DFT results

With HSE06, we obtain for a sulfur dopant on an oxygen site (SO) (next to 1 Bi and 2 Y) in yttrium bismuth oxide YBiO4 (space group P2/c) (1-in-16 replacement) (remark: doubtful: the cells may differ in a second way, such as a distortion that only some of them made, so their differences needn't come from the stated change) a computed widest gap near the Fermi level of 2.522 eV and a computed gap between filled and empty levels of 1.629 eV.
In the lab, undoped GaAs0.5Sb0.5 (alloy, F-43m) shows a band gap of 0.81 eV. Calculations on a tellurium dopant on an antimony site (TeSb) (site 3 of 4) in Ga2AsSb (space group P1) (1-in-8 replacement) with HSE06 yield a computed widest gap near the Fermi level of 0.547 eV and a computed gap between filled and empty levels of 0.000 eV.
With HSE06, we obtain for a germanium dopant on a cadmium site (GeCd) in Sr2PbO4-type cadmium orthostannate (Ge doping level: 25%) a computed widest gap near the Fermi level of 1.575 eV and a computed gap between filled and empty levels of 1.575 eV.
With DD-r²SCANH, we obtain for a sodium dopant on a rubidium site (NaRb) in rubidium manganese selenide Rb2MnSe2 (space group Ibam) (1-in-12 replacement) (remark: not the ground state) a computed widest gap near the Fermi level of 3.258 eV, a computed gap between filled and empty levels of 3.258 eV, a net spin moment of the cell of 30 μB and a largest spin moment on one atom of 4.521 μB.
Calculations on a bismuth dopant on an yttrium site (BiY) in yttrium scandium oxide Y3ScO6 (space group R-3) (1-in-12 replacement) with HSE06 yield a computed widest gap near the Fermi level of 5.061 eV and a computed gap between filled and empty levels of 5.061 eV.
With LAK, we obtain for a phosphorus dopant on a tellurium site (PTe) (next to 1 Bi and 5 Sb) in a sheet of BiSb3Se4Te2 (1-in-4 replacement) a computed widest gap near the Fermi level of 1.031 eV and a computed gap between filled and empty levels of 0.000 eV.
Calculations on neutral hydrogen at an interstitial site (H(i)) in indium gallium nitride In3Ga5N8 (space group Cm) (calculated in a cell of 32 atoms) with HSE06 yield a computed widest gap near the Fermi level of 1.674 eV and a computed gap between filled and empty levels of 0.000 eV.
In the lab, undoped HgO (Pnma) shows a band gap of 2.2 eV. Calculations on a beryllium dopant on a mercury site (BeHg) in cinnabar-type mercury(II) oxide (Be doping level: 8.33%) with evGW0@r²SCAN yield a computed widest gap near the Fermi level of 2.389 eV and a computed gap between filled and empty levels of 2.389 eV.
With HSE06, we obtain for an arsenic dopant on an antimony site (AsSb) in Sr2SbSnP (space group P-1) (1-in-6 replacement) a computed widest gap near the Fermi level of 0.857 eV and a computed gap between filled and empty levels of 0.857 eV.
In the lab, undoped Cu2ZnSiTe4 (tetragonal, I-42m) shows a band gap of 1.47 eV. With r2SCAN, we obtain for In substituting for Cu in stannite Cu2ZnSiTe4 (space group I-42m) (1 in 8) a computed widest gap near the Fermi level of 0.281 eV and a computed gap between filled and empty levels of 0.000 eV.
Calculations on an oxygen dopant on a phosphorus site (OP) (site 5 of 6) in gallium aluminum phosphide Ga3Al5P8 (space group Amm2) (1-in-16 replacement) with BLYP+D3 yield a computed widest gap near the Fermi level of 0.784 eV and a computed gap between filled and empty levels of 0.000 eV.
Calculations on a phosphorus dopant on a germanium site (PGe) (site 5 of 5) in Ge13Si (space group R3) (1-in-52 replacement) with HSE06 yield a computed widest gap near the Fermi level of 0.632 eV and a computed gap between filled and empty levels of 0.000 eV.
Calculations on a neutral strontium-site vacancy (VSr) in strontium zirconium nitride SrZrN2 (space group R-3m) (calculated in a cell of 52 atoms) with HSE06 yield a computed widest gap near the Fermi level of 1.500 eV and a computed gap between filled and empty levels of 0.000 eV.
With B1WC, we obtain for PbCo2F6 (space group P-31m) (remark: doubtful) a computed widest gap near the Fermi level of 3.672 eV and a computed gap between filled and empty levels of 3.672 eV.
With TASK, we obtain for a neutral S vacancy (site 1 of 3) in MgAg2GeS4 (space group Pmn21) (32-atom cell) a computed widest gap near the Fermi level of 2.306 eV and a computed gap between filled and empty levels of 2.306 eV.
Calculations on a neutral Nb vacancy in Sr2LaNbN4 (space group Pmn21) (32-atom cell) with mBEEF (remark: doubtful) yield a computed widest gap near the Fermi level of 1.188 eV.
Calculations on a neutral silicon-site vacancy (VSi) in a sheet of silicon phosphide (SiP) (calculated in a cell of 64 atoms) with r²SCAN+D3(BJ) yield a computed widest gap near the Fermi level of 1.528 eV and a computed gap between filled and empty levels of 0.000 eV.
With HSE06, we obtain for an antimony dopant on a selenium site (SbSe) (site 2 of 3) in Zn6S2Se3Te (space group Cm) (1-in-9 replacement) a computed widest gap near the Fermi level of 1.766 eV and a computed gap between filled and empty levels of 0.000 eV.
In experiments on undoped GaN (hexagonal, P63mc), the band gap is 3.4 eV. Calculations on Pt substituting for Ga in wurtzite GaN (space group P63mc) (1 in 18) with r²SCAN+D3(BJ) yield a computed widest gap near the Fermi level of 0.831 eV and a computed gap between filled and empty levels of 0.831 eV.
With HSE06, we obtain for the cadmium aluminum tin oxide CdAl2SnO6 (space group R3) a computed widest gap near the Fermi level of 3.944 eV and a computed gap between filled and empty levels of 3.944 eV.
Calculations on Al3AsSb2 (space group P6_3mc) with r²SCAN+D4 yield a computed widest gap near the Fermi level of 0.759 eV and a computed gap between filled and empty levels of 0.759 eV.
With HSE06, we obtain for a neutral rubidium-site vacancy (VRb) in rubidium silver iodide RbAgI2 (space group I-4m2) (calculated in a cell of 36 atoms) a computed widest gap near the Fermi level of 3.282 eV and a computed gap between filled and empty levels of 0.000 eV.
With PBEsol, we obtain for a neutral boron-site vacancy (VB) (site 1 of 2) in Ba2YB2O6Cl (space group P2_1/m) (calculated in a cell of 48 atoms) a computed widest gap near the Fermi level of 3.562 eV and a computed gap between filled and empty levels of 0.027 eV.
With r2SCAN, we obtain for Sn substituting for Si in Ge9Si (space group I-4) (1 in 4) a computed widest gap near the Fermi level of 0.487 eV and a computed gap between filled and empty levels of 0.487 eV.
With SCAN, we obtain for a 2D slab of titanium trisulfide (TiS3) a computed widest gap near the Fermi level of 0.521 eV and a computed gap between filled and empty levels of 0.521 eV.
Calculations on Ag4CdGe2S7 (space group Cc) with DSH+SOC yield a computed widest gap near the Fermi level of 2.275 eV and a computed gap between filled and empty levels of 2.275 eV.
With TASK, we obtain for the cadmium mercury selenide Cd3Hg2Se5 (space group Cm) a computed widest gap near the Fermi level of 0.957 eV and a computed gap between filled and empty levels of 0.957 eV.
With r2SCAN, we obtain for Ca substituting for Sn in Ruddlesden-Popper Ba2SnO4 (space group I4/mmm) (1 in 5) a computed widest gap near the Fermi level of 3.469 eV and a computed gap between filled and empty levels of 0.000 eV.
Measurements on SrHfO3 (Pnma) find a band gap of 6.1 eV (film, spectroscopic ellipsometry). Calculations on a selenium dopant on an oxygen site (SeO) (site 1 of 2) in strontium hafnate (SrHfO3) (space group Pnma) (1-in-24 replacement) with HSE06 yield a computed widest gap near the Fermi level of 4.859 eV and a computed gap between filled and empty levels of 4.859 eV.
Calculations on BaSc2Se4O12 (space group P-1) with HISS yield a computed widest gap near the Fermi level of 6.415 eV and a computed gap between filled and empty levels of 6.415 eV.
With HSE06, we obtain for H4Mn2P2SO9 (space group P1) (close dopant pair) (remark: not the ground state) a computed widest gap near the Fermi level of 1.675 eV, a computed gap between filled and empty levels of 1.675 eV, a net spin moment of the cell of 16 μB and a largest spin moment on one atom of 3.551 μB.
Calculations on a neutral titanium self-interstitial (Ti(i)) in magnesium titanium oxide Mg6TiO8 (space group Fm-3m) (calculated in a cell of 30 atoms) with B3PW91 yield a computed widest gap near the Fermi level of 3.076 eV, a computed gap between filled and empty levels of 2.106 eV, a net spin moment of the cell of 1.999 μB and a largest spin moment on one atom of 0.804 μB.